Compound & Symmetry & Case & Theory & Remark & Result & experimental value \\
\hline
rhombohedral La$_4$O$_9$Sr$_3$ & R3, rhombohedral & - & PBEsol & - & heat of formation -3.2 eV/atom & - \\
α-GeTe & - & +0.5% biaxial strain in the (0001) plane & r2SCAN & - & unit-cell edge length a 4.208 angstrom; unit-cell edge length c 11.00 angstrom; ρ 5.915 g/cm3; ⟨d$_{NN}$⟩ 2.821 angstrom; shortest Te–X distance (X in the first shell) 2.821 angstrom; longest Te bond length in the first coordination shell 3.298 angstrom & unstrained GeTe (R3m): density 6.14 g/cm³; unstrained GeTe (rhombohedral distorted rocksalt, R3m): a = 4.165, c = 10.67 Å (309 K, hexagonal setting, neutron powder diffraction) \\
CaMg2Pt2 & I4/mmm & - & N12 & - & mean atomic volume 20 A^3/atom & - \\
monoclinic AuGaSSe & C2, monoclinic & - & r2SCAN & - & ρ 6.212 g/cm3; ⟨d$_{NN}$⟩ 2.338 angstrom; unit-cell edge length a 14.29 angstrom; cell parameter along the b axis 5.501 angstrom; unit-cell edge length c 5.518 angstrom; cell angle beta (conventional cell) 111.4 ° & - \\
fluorite CaF$_2$ & - & +3.38% shear strain between [110] and [001] & vdW-DF3-opt1 & - & calculated bandgap 7.2 eV & unstrained CaF2 (Fm-3m): band gap 12.0 eV (approximate value) \\
orthorhombic Ag$_2$S$_4$SiSr & I222, orthorhombic & on the lattice of BaAg2SiS4 & r2SCAN & - & calculated min. direct gap 1.664 eV & - \\
orthorhombic CdGeLi$_2$Se$_2$Te$_2$ & Fmm2, orthorhombic & -1% biaxial strain in the (010) plane & HSE06 & without LO-TO splitting & top zone-centre optical mode 367 cm-1 & - \\
monoclinic AcAlK$_2$Se$_4$ & P2/m, monoclinic & - & MACE-MPA-0 (machine-learned potential) & without LO-TO splitting & top zone-centre optical mode 212 cm-1 & - \\
trigonal CHf$_4$N$_3$ & P$\bar{3}$m1, trigonal & - & r2SCAN & - & ρ 13.45 g/cm3; ⟨d$_{NN}$⟩ 2.262 angstrom; unit-cell edge length a 3.167 angstrom; average of the 6 shortest interatomic distances from the Hf site 2.282 angstrom & - \\
cubic AlPt$_3$ & Pm$\bar{3}$m, cubic & -2.25% uniaxial strain along [111], other dimensions held & PBEsol & - & density of states within about 0.2 eV of the Fermi energy 0.628 states/eV per atom; average v$_F$ 3.942 10⁵ m/s; ΔE vs. the undeformed cell 10.45 meV atom⁻¹; uniaxial normal stress (compression negative) -10.64 GPa & - \\
Si3C & C2/m & - & HSE06 & - & mean atomic volume 15 A^3/atom & - \\
monoclinic CuNiO$_2$ & C2/m, monoclinic & +1% biaxial strain in the (001) plane & r²SCAN+rVV10 & doubtful & mean atomic volume 10 A^3/atom & - \\